Calculated properties

Task: estimate the HSE06 result for Y2FeZnC (P4/mmm).
Answer: calculated bandgap 0.00 eV

Task: estimate the PBEsol result for CaIn4Bi2 (C2/m).
Answer: calculated bandgap 0.00 eV

Task: estimate the SCAN0 result for In5PAs2Sb2 (Imm2) (shear strain of +3.6% between the [100] and [001] directions) (remark: doubtful: the step to a band edge, which was taken from another method's bands, may not hold here).
Answer: calculated bandgap 0.74 eV

Q: What does HSE06 give for KScS2 (R-3m)?
A: The calculated bandgap is 2.83 eV.

Q: What does HSEsol+SOC give for Pb3Ge5 (Amm2) ((010) in-plane biaxial strain of +2.25%)?
A: The calculated bandgap is 0.00 eV.

Q: What does HSE12s give for SrZrSeO6 (P312)?
A: The calculated bandgap is 4.16 eV.

Q: What does HISS give for CsBaBr3 (I4/mcm)?
A: The calculated bandgap is 5.88 eV.

Task: estimate the optB88-vdW result for Sr4SbPBr2 (I-4m2) (under 2 GPa).
Answer: calculated bandgap 1.30 eV

Q: What does r2SCAN give for Pt2CoAl3 (P4/mmm) (-1.5% [110] uniaxial strain)?
A: The calculated bandgap is 0.00 eV.

Q: What does HSEsol give for Zr2Ir3Cd2 (R-3m) (+2.4% axial strain along [1-100] at fixed cross-section)?
A: The calculated bandgap is 0.00 eV.

Q: What does HSE06 give for In2Al5P3Bi4 (R3m)?
A: The calculated bandgap is 0.00 eV.

Task: estimate the LDA result for TiCuAl2 (I-4m2).
Answer: calculated bandgap 0.00 eV

Q: What does PBEsol give for Cu4SnGeS6 (Cm) ((100) in-plane biaxial strain of +2%)?
A: The calculated bandgap is 0.00 eV.

Task: estimate the SCAN+rVV10 result for β-magnesium silver antimonide.
Answer: calculated bandgap 0.00 eV
Experiment gives MgAgSb (I-4c2) a band gap of 0.16 eV (estimate from experiment).

Q: What does MN12-SX give for Ca2BiNbO6 (R-3)?
A: The calculated bandgap is 3.19 eV.

Q: What does GW (G₀W₀@r²SCAN) give for stannite-type Cu2HgSiTe4 (+1.6% [100] uniaxial strain)?
A: The calculated bandgap is 0.45 eV.

Task: estimate the HSE06 result for MgZn7S6Se2 (P3m1).
Answer: calculated bandgap 2.74 eV

Task: estimate the DD-r²SCANH result for Ba4H4At3I (I4mm).
Answer: calculated bandgap 4.38 eV

Q: What does HSE06 give for Hf2RhAu3 (P4mm) (-1% [110] uniaxial strain)?
A: The calculated bandgap is 0.00 eV.

Task: estimate the LDA result for HfZrSiGeO8 (I-4m2).
Answer: calculated bandgap 4.79 eV

Task: estimate the M05 result for Mg2Zn2S3Te (R3m) (+1.5% biaxial strain in the (0001) plane).
Answer: calculated bandgap 2.24 eV

Task: estimate the N12-SX result for Ba2SSe (R-3m) (-0.8% [0001] uniaxial strain).
Answer: calculated bandgap 3.05 eV

Q: What does r2SCAN give for Zr4Ta4Si3Ge (I4mm)?
A: The calculated bandgap is 0.00 eV.

Task: estimate the PBEsol+DMFT result for RuIrGa2 (Fm-3m).
Answer: calculated bandgap 0.00 eV